Compound, Symmetry, measured, Theory, Volume [A^3/atom]
silver niobium oxide, R-3c, "AgNbO3 (Pbcm): volume = 12.15 Å³/atom (292 K, diffraction)", DFT (r2SCAN), 14